{"formula": "NiFe₂Co", "sg": "P6̄m2", "xc": "r2SCAN", "density of states within about 0.4 eV of the Fermi level [states/eV per atom]": 1.010, "spin polarisation near the Fermi level [%]": -75.04, "largest spin moment on one atom [μB]": 2.998}
{"formula": "PtSe₂", "case": "2D sheet, 2L, parallel orientation, Se eclipsing Se", "xc": "PW91", "calculated band gap [eV]": 0.8}
{"formula": "Sb₂SeTe₂", "case": "2D sheet", "xc": "HSE06@PBE", "remark": "doubtful", "ionization potential [eV]": 5.5}
{"formula": "PtSeTe", "case": "2D sheet, 2L, parallel, top-layer Te over bottom-layer Se", "xc": "HSEsol", "remark": "doubtful", "ionization potential [eV]": 5.9}
{"formula": "face-centered cubic Sn", "measured": "Sn (α, Fd-3m): band gap = 0.0 eV (0 K)", "xc": "LAK", "calculated band gap [eV]": 0.0}
{"formula": "ZrAsBr", "case": "2D sheet", "xc": "HSE06@PBE", "calculated smallest direct gap [eV]": 2.525}
{"formula": "ordered W₀.₅Mo₀.₅S₂", "sg": "P6̄m2", "measured": "W0.5Mo0.5S2 (alloy, P63/mmc): band gap = 1.4 eV (photoluminescence at ambient conditions)", "xc": "B3LYP", "calculated band gap [eV]": 1.8}
{"formula": "Cd₃STeSe", "sg": "Pmm2", "case": "1:1 superlattice", "xc": "GLLB-SC", "mean electron effective mass [electron masses]": 0.11}